DFT results

r2SCAN predicts that Cu<sub>3</sub>LiGe<sub>2</sub>O<sub>6</sub> (#12) (temperature: 300) has a lattice thermal conductivity in its best direction at 300 K by the Boltzmann equation in r2SCAN of 37.55 W/(m K), a mean lattice thermal conductivity with one isotope of each element at 300 K by the Boltzmann equation in r2SCAN of 22.15 W/(m K), a share of the heat-carrying phonons' scattering that is by four-phonon collisions at 300 K by the Boltzmann equation in r2SCAN of 13.0 %, a free path beyond which half of the heat is carried at 300 K by the Boltzmann equation in r2SCAN of 137.6 nm, a lattice thermal conductivity along a at 300 K by the Boltzmann equation in r2SCAN of 13.69 W/(m K) and a lattice thermal conductivity along b at 300 K by the Boltzmann equation in r2SCAN of 13.55 W/(m K).
r²SCAN+U gives CuGeF6 (P-1) a volume of 11.6 Å³/atom.
r²SCAN+rVV10 gives SnSr<sub>4</sub>Te<sub>5</sub> (#12) a magnetic moment of 0.00 μB/atom.
r2SCAN predicts that ordered Cu<sub>3</sub>Ge<sub>0.5</sub>Si<sub>0.5</sub> (#225) has a density of 8.33 g/cm³, an energy above competing phases of 54 meV/atom, a cohesive energy of 3.99 eV/atom and a states at Fermi level of 0.28 per eV per atom.
r²SCAN+rVV10 predicts that the Sn<sub>4</sub>Tl<sub>3</sub>CsS<sub>6</sub>(10-11) surface (#146) (remark: perhaps lowered by a distortion) has a surface energy of 0.27 J/m2.
r2SCAN predicts that V2ReH (I-4m2) has a density of 11.08 g/cm³, an energy above competing phases of 90 meV/atom and a states at Fermi level of 0.38 per eV per atom.
r²SCAN+rVV10 gives RbLaIn4I8 (I-4) a magnetic moment of 0.00 μB/atom.
r²SCAN+rVV10 gives the carbon disulfide(112) surface (#64) a surface energy of 0.11 J/m2.
r2SCAN gives the MoVN<sub>2</sub>(20-23) surface (#187) a surface energy of 2.50 J/m2.
strained cells' stresses (r²SCAN+rVV10) predicts that Nb<sub>2</sub>SiTe<sub>4</sub> (#14) (temperature: 600, bands: hse06, carriers: holes, doping: 19) has a longitudinal modulus, as AMSET was given it of 77 GPa.
Boltzmann equation in r²SCAN, with Cs's mass set to 60 predicts that TaIrCsO<sub>6</sub> (#74) (temperature: 300, mass of: Cs, mass: 60.0) has a mean width of the phonons, as a share of their frequency, at 300 K by the Boltzmann equation in r2SCAN, with one element's mass changed of 2.19 %, a share of the lattice thermal conductivity that is tunnelling between modes at 300 K by the Boltzmann equation in r2SCAN, with one element's mass changed of 9.90 %, a share of the heat-carrying phonons' scattering that is by four-phonon collisions at 300 K by the Boltzmann equation in r2SCAN, with one element's mass changed of 16.9 % and a free path beyond which half of the heat is carried at 300 K by the Boltzmann equation in r2SCAN, with one element's mass changed of 14.1 nm.
r2SCAN predicts that NaC<sub>6</sub> (#191) has a bulk modulus of 128 GPa.
r²SCAN+rVV10 predicts that GaIn<sub>3</sub>LiP<sub>3</sub>TeS (#3) has a volume of 24.9 Å³/atom.
Eliashberg theory (on r²SCAN's linear response, with PBEsol's spin-orbit correction) gives Mg4Pt3H5 (I4mm) (spin-orbit: if heavy) a superconducting temperature by isotropic Eliashberg theory in r2SCAN, with any correction for spin-orbit coupling of 0.0 K, a superconducting temperature by anisotropic Eliashberg theory in r2SCAN, with any correction for spin-orbit coupling of 0.0 K, an electron-phonon coupling λ of 0.25, a logarithmic mean energy of the phonons that couple of 26.8 meV, a Sommerfeld coefficient γ in r2SCAN, with any correction for spin-orbit coupling of 5.11 mJ/(mol K²) and a product of λ and the phonons' mean square energy in r2SCAN, with any correction for spin-orbit coupling of 1274 meV².
r2SCAN gives Mg<sub>12</sub>Sc<sub>2</sub>N<sub>3</sub> (#166) a bulk modulus of 59 GPa.
Boltzmann equation in the hybrid HSE06 gives Sc<sub>6</sub>SeO<sub>12</sub> (#148) a share of the lattice thermal conductivity that is tunnelling between modes at 300 K by the Boltzmann equation in HSE06 of 11.43 %, a ratio of the best direction's lattice thermal conductivity to the worst's at 300 K by the Boltzmann equation in HSE06 of 1.26, a lattice thermal conductivity in its worst direction at 300 K by the Boltzmann equation in HSE06 of 5.45 W/(m K), a mean width of the phonons, as a share of their frequency, at 300 K by the Boltzmann equation in HSE06 of 2.05 % and a mean lattice thermal conductivity in HSE06 at 300 K of 5.9 W/(m K).
the Bethe-Salpeter equation (on r²SCAN's bands) gives C<sub>4</sub>H<sub>4</sub>BBr (#18) a binding energy of the lowest singlet exciton by the Bethe-Salpeter equation of 2.075 eV, a height of the first bright exciton above the lowest singlet of 1089 meV, a separation of the lowest singlet from the first that isn't dark of 0.000 meV, a total oscillator strength of the first bright exciton of 0.28 per nm³, a best-polarised oscillator strength of the first bright exciton of 0.9 per nm³ and a height of the lowest singlet exciton above the lowest triplet of 1096.5 meV.
HSE06, on the structure from r²SCAN+U, of the electrons alone, at long wavelengths predicts that V<sub>2</sub>CrAlO<sub>8</sub> (#12) has a birefringence of 0.063 and a refractive index of 2.047.
r2SCAN predicts that AlZn<sub>2</sub>Cu<sub>6</sub> (#164) has a calculated band gap of 0.00 eV.
r2SCAN predicts that Au<sub>3</sub>PdH (#156) has a formation energy of -0.01 eV/atom.
HSE06 gives Zn2BeTe3 (Cmc21) a magnetic moment of 0.00 μB/atom.
Measurements on BeO (bromellite, P63mc) find a highest zone-centre phonon of 1097 cm⁻¹ (Raman). harmonic phonons in HSE06 (as a correction to r²SCAN's) predicts that BeO (F-43m) has a lowest optical phonon at Γ (negative if imaginary) by HSE06 of 732 cm⁻¹, a highest phonon at Γ without the LO shift by HSE06 of 732 cm⁻¹, a lowest frequency by HSE06 among the waves that double the primitive cell (negative if imaginary) of 336 cm⁻¹, a most imaginary phonon (negative, or 0 if there is none) by HSE06 of 0 cm⁻¹, a top of the phonon spectrum by HSE06 of 1112 cm⁻¹ and a mean phonon frequency by HSE06 of 637 cm⁻¹.
r2SCAN gives lead aluminate (#4) a shear modulus of 40 GPa and a Young's modulus of 103 GPa.
Experiment gives Ta2O5 (Pmmm) a volume of 12.73 Å³/atom (diffraction). r2SCAN gives B-tantalum pentoxide (#15) a volume of 12.0 Å³/atom.